crystal & symmetry & system & measured & method & remark & result \\
\hline
SnGe$_{2}$SeTe$_{2}$ & P3m1, no. 156 & - & - & LDA+SOC & doubtful: it includes the strain energy of another functional's geometry & E$_{form}$ -0.18 eV per atom \\
Sn$_{2}$SSe & R$\bar{3}$m, no. 166 & (11$\bar{2}$0) surface plane, 8.3 Å slab & - & hybrid DFT (HSE06) & - & electron affinity (EA) 3.61 eV \\
HfSTe & - & $\mathrm{Bi_{Te}}$ in a sheet, doped with 25% bismuth & - & DFT (PBE) & - & thickness between the outermost atoms 3.508 Å; average distance from the dopant site to its 3 nearest neighbors 3.087 Å; relative variation of the area per atom -2.615 % \\
W$_{2}$MoS$_{3}$Se$_{3}$ & - & two-dimensional (2D) nanosheet & - & DFT (PBE) & doubtful & IP 5.31 eV \\
Ga$_{3}$AlO$_{6}$ & Cm, no. 8 & $\mathrm{Sc_{Ga}}$ (site 3 of 3), 1/9 substitution & - & DFT (PBEsol) & - & ΔE$_{sub}$ -3.25 eV \\
AlBNP & P3m1 & Ga substituting for Al, 1 in 9 & - & PBE+D3(BJ) & - & ΔE$_{sub}$ 1.53 eV \\
Re3Se4Cl & P-1 & - & - & HSE06@PBE & - & calculated min. direct gap 1.909 eV \\
HfWO$_{5}$ & Pm, no. 6 & - & - & DFT (LDA) & doubtful: the average over energy may be far from the value at the Fermi level itself, and can even change the other way & electronic density of states near the Fermi level (within about 0.4 eV) 0.022 states/eV per atom \\
Ge7Si5 & Cm & neutral Ge interstitial, 36-atom cell & - & DFT (PBE) & - & displacement d$_{max}$ of the most displaced host atom 0.228 Å \\
TiGe$_{2}$O$_{6}$ & C222, no. 21 & - & - & DFT (PBEsol) & doubtful: the cell and its end members may not have kept one structure & mixing energy relative to TiO$_{2}$ and GeO$_{2}$ in the P6222 structure -19.17 meV per atom \\
WMoN2 & Pnnm & (100) surface, 7.3 Å film & - & DFT (PBEsol) & - & calculated band gap 0.00 eV \\
CaAsTe$_{3}$ & R$\bar{3}$, no. 148 & two-dimensional (2D) nanosheet, layer count 1 & - & HSE06@PBE & - & calculated band gap 1.41 eV \\
Ga$_{3}$P$_{2}$Sb & P3m1, no. 156 & (11$\bar{2}$0) surface plane, 4.0 Å slab & - & DFT (LDA) & - & mean nearest-neighbour (NN) spacing 2.326 Å; geometric slab thickness excluding atomic radii 3.020 Å; minimum distance between any two atoms 2.269 Å \\
GeSb$_{2}$SeTe$_{3}$ & R3m, no. 160 & two-dimensional (2D) nanosheet, 2L & - & WC & - & calculated band gap 0.00 eV \\
Hf$_{2}$Sn$_{2}$S$_{5}$O$_{3}$ & Cm, no. 8 & - & - & TPSS & doubtful: it includes the strain energy of another functional's geometry & mixing energy relative to HfSnO$_{4}$ and HfSnS$_{4}$ in the P$\bar{4}$21m structure 92.17 meV per atom \\
B1 strontium oxide & - & (110) surface plane, 7.2 Å slab & SrO (Fm-3m): electron affinity = 1 eV & DFT (r2SCAN) & - & electron affinity (EA) 0.95 eV \\
SrAl$_{4}$ & I4/mmm, no. 139 & (100) surface plane, 4.4 Å slab & SrAl4 (body-centred tetragonal, I4/mmm): work function = 3.05 eV (film, (001) face, UPS secondary electron cutoff) & PBE+D3 & - & workfunction 3.74 eV \\
Si$_{2}$CO$_{2}$ & I$\bar{4}$m2, no. 119 & two-dimensional (2D) nanosheet, layer count 1 & - & revPBE+D3(BJ) & - & electron affinity (EA) 4.31 eV \\
TaMoS$_{4}$ & P$\bar{6}$m2, no. 187 & $\mathrm{Y_{Ta}}$, 1/4 substitution & - & PET-OMat-S (machine-learned potential) & doubtful: it includes the strain energy of another functional's geometry & ΔE$_{sub}$ 0.39 eV \\
Sc$_{4}$AlN$_{5}$ & C2/m, no. 12 & $\mathrm{V_{Sc}}^{0}$ (site 1 of 2), 30 atoms/cell & - & DFT (PBEsol) & - & maximum spin magnetic moment on a single atom 0.129 μ_B \\
Hf3Co2Si3 & Cmcm & Ti substituting for Hf (15-fold site), 16.7% Ti & - & rev-vdW-DF2 & - & electronic density of states near the Fermi level (within about 0.4 eV) 0.748 states/eV per atom \\
Ru$_{3}$Ag & P4/mmm, no. 123 & - & - & DFT (PBEsol) & - & c$_{33}$ 322.4 GPa; c$_{44}$ 137.9 GPa; Poisson's ratio (Voigt–Reuss–Hill average) 0.298; longitudinal sound velocity v$_{l}$ (polycrystalline) 5.795 km s⁻¹; shear sound speed (polycrystalline) 3.108 km s⁻¹; Debye temperature from elastic constants 427.0 K \\
Al$_{2}$InGaO$_{6}$ & R3, no. 146 & - & - & SevenNet-0 (machine-learned potential) & - & cell volume per atom 10.0 Å³ per atom \\
WSSe & P3m1, no. 156 & $\mathrm{S_{i}}^{0}$, 36 atoms per supercell, pure elements as reference & - & PET-OMat-S (machine-learned potential) & doubtful: it includes the strain energy of another functional's geometry & defect formation enthalpy ΔH$_{f}$ 2.04 eV \\
Ga$_{2}$Al$_{3}$As$_{4}$Sb & R3m, no. 160 & - & - & DFT (PBEsol) & - & K$_{0}$ 66 GPa \\
Cu$_{2}$MnSn & Cmcm, no. 63 & (001) surface plane, 6.5 Å slab & - & DFT (r2SCAN) & - & net spin moment 1.05 μ_B/atom \\
Sn$_{2}$Ge$_{2}$SeTe$_{3}$ & Cm, no. 8 & (010) surface plane, 10.8 Å slab & - & DFT (LDA) & doubtful: it includes the strain energy of another functional's geometry & E$_{surf}$ 0.43 J/m2 \\
Hf3ZrO8 & P-4m2 & Ta substituting for Hf (site 2 of 2), 1 in 12 & - & DFT (PBEsol) & doubtful & maximum spin magnetic moment on a single atom 0.320 μ_B \\
HZO (HfZrO$_{4}$) & Pc, no. 7 & (010) surface plane, 15.7 Å slab & - & DFT (r2SCAN) & - & IP 7.59 eV \\
HfSnS$_{4}$ & P2/m, no. 10 & two-dimensional (2D) nanosheet, layer count 1 & - & r²SCAN+D3(BJ) & - & electron affinity (EA) 6.19 eV \\
α-dicobalt silicide & - & (010) surface plane, 7.4 Å slab & - & DFT (PBE) & - & mean nearest-neighbour (NN) spacing 2.306 Å; geometric slab thickness excluding atomic radii 5.738 Å; minimum distance between any two atoms 2.272 Å \\
rhombohedral LiNO3 & R-3c, No. 167 & - & - & HSE06@PBE & - & calculated band gap 5.14 eV \\